ZrAuGe2 [P4/nmm]
functional: DFT-r2SCAN
volume: 18.1 Å^3/atom

Ba2MnO4 [Pnma]
functional: r²SCAN+U
hole effective mass along b: 14 m0
hole effective mass along a: 14 m0

LaTiIr2Ga [I-4m2]
functional: DFT-r2SCAN
shortest Ir–Ga bond length: 2.57 Å
shortest Ti–Ir bond length: 2.57 Å
shortest La–Ir bond length: 3.18 Å

Tl3MoF7 [Cm]
functional: r²SCAN+U
valence-band hole effective mass at an angle of 10° to c: 1.8 m0
mh* (10° from a*): 3.6 m0
hole effective mass along b: 4.4 m0

LiTl2ScCl6 [Fm-3m]
functional: r²SCAN+rVV10
Tl 6s electron count per atom (filled states): 2.0
thallium 6s band centre (filled states only, valence band top at zero): -2.55 eV
Tl 6p electron count per atom (filled states): 0.6
Sc 3d electron count per atom (filled states): 1.5
Cl 3p electron count per atom (filled states): 5.5
chlorine 3p band centre (filled states only, valence band top at zero): -1.41 eV

ScF3 [Pm-3m]
functional: DFT-r2SCAN
⟨V_Bader⟩(Sc): 8.1 Å³
⟨V_Bader⟩(F): 16.8 Å³

CdSeCl [P2/m]
functional: r²SCAN+rVV10
ΔHf: -0.88 eV atom⁻¹

NaAg2US4 [I-4m2]
functional: DFT-HSE06
calculated direct gap Eg^dir: 0.48 eV

MgV6O15 [P1]
functional: r²SCAN+U
remark: metallic, and in good metals electrons carry most of the heat
ratio of bulk to shear moduli (K/G): 2.12
longitudinal wave velocity: 6.37 km s⁻¹
transverse elastic wave velocity vt: 3.43 km s⁻¹
average acoustic velocity: 3.83 km s⁻¹
Debye temperature TD: 503 K
minimum lattice contribution to the thermal conductivity: 1.4 W m⁻¹ K⁻¹

CoNiP2 [Pmc21]
functional: DFT-r2SCAN
main component Vzz of the EFG tensor at Co: 0.38 ×10²¹ V/m²
ηQ(Co): 0.62
abs(CQ) for Co: 3.81 MHz
maximum cobalt nuclear quadrupole resonance (NQR) frequency: 0.784 MHz
main component Vzz of the EFG tensor at Ni: -1.77 ×10²¹ V/m²
ηQ(Ni): 0.65

TiAg4 [I4/m]
functional: DFT-r2SCAN
Ti 3d projected DOS at the Fermi level (states/eV per Ti atom): 0.98
Ag 4d projected DOS at the Fermi level (states/eV per Ag atom): 0.031

WSeS [P-3m1]
functional: GW (G0W0 from r²SCAN)
calculated direct gap Eg^dir: 1.29 eV
Z_VBM: 0.76
quasiparticle residue at the bottom of the conduction band: 0.76
calculated SOC-corrected band gap: 1.08 eV
calculated Eg^dir (with SOC): 1.08 eV
measured: WSeS (P3m1): optical gap = 1.9 eV (film, 1 layer, 0 K, photoluminescence); WSeS (alloy, P63/mmc): optical gap = 1.77 eV (1 layer, micro-photoluminescence peak)

Sr5Al5Sb [P-6m2]
functional: DFT-r2SCAN
mean net atomic charge of Sr from Bader analysis: 1.25 e
mean net atomic charge of Al from Bader analysis: -0.83 e
mean net atomic charge of Sb from Bader analysis: -2.11 e

MgPtAuIn [F-43m]
functional: DFT-r2SCAN
C11: 134 GPa
C12: 122 GPa
C44: 59.1 GPa

CaPtInSn [Amm2]
functional: DFT-r2SCAN
C44: 34.0 GPa
C55: 44.2 GPa
C66: 65.5 GPa

Ca3Fe4P4 [I-43m]
functional: DFT-r2SCAN
mean net atomic charge of Ca from Bader analysis: 1.38 e
mean net atomic charge of Fe from Bader analysis: 0.31 e
mean net atomic charge of P from Bader analysis: -1.35 e